DFT results

orthorhombic Sn2CN4 (Aea2, no. 41), +2.4% uniaxial deformation along [001] by DFT (r2SCAN) (remark: without LO-TO splitting) → highest optical phonon frequency at Γ 2184 cm⁻¹
HP1-SiS2, +2.4% strain along [010], no Poisson relaxation by HSE06+D3 (remark: without LO-TO splitting) → highest optical phonon frequency at Γ 616 cm⁻¹; vs expt.: unstrained SiS2 (bulk chain structure of edge-sharing tetrahedra, Ibam): highest zone-centre phonon = 630 cm⁻¹ (Raman)
tetragonal Pd-Fe compound PdFe8 (I4/mmm, no. 139) by PET-OMat-S (machine-learned potential) (remark: without LO-TO splitting) → highest optical phonon frequency at Γ 323 cm⁻¹
orthorhombic Y2Fe4Si3Ge (Amm2, no. 38), under biaxial strain of +1.2% in the (001) plane by DFT-PBEsol (remark: without LO-TO splitting) → highest optical phonon frequency at Γ 425 cm⁻¹
BaSrCaFeO6 (F-43m) by DFT-PBEsol (remark: without LO-TO splitting) → highest optical phonon frequency at Γ 726 cm⁻¹
LiAgS (F-43m) by DFT (LDA) (remark: without LO-TO splitting) → highest optical phonon frequency at Γ 278 cm⁻¹
monoclinic Au-Ag-In compound Au4AgIn (C2/m, no. 12) by PET-OMAD-S (machine-learned potential) (remark: without LO-TO splitting) → highest optical phonon frequency at Γ 156 cm⁻¹
FeB-type MnB by DFT (r2SCAN) (remark: without LO-TO splitting) → highest optical phonon frequency at Γ 777 cm⁻¹
LaPd5P (P4/mmm) by DFT-PBEsol (remark: without LO-TO splitting) → highest optical phonon frequency at Γ 299 cm⁻¹
cubic ordered BaZn0.5Cd0.5 (Fm-3m, no. 225) by DFT (r2SCAN) (remark: without LO-TO splitting) → highest optical phonon frequency at Γ 91 cm⁻¹
SrCu2O2 (I41/amd), +2% uniaxial strain along [001] by DFT (r2SCAN) (remark: without LO-TO splitting) → highest optical phonon frequency at Γ 597 cm⁻¹
monoclinic Cu2CdPbS2Se2 (C2, no. 5), in the Cu2CdGeS2Se2 lattice by DFT (r2SCAN) (remark: without LO-TO splitting) → highest optical phonon frequency at Γ 335 cm⁻¹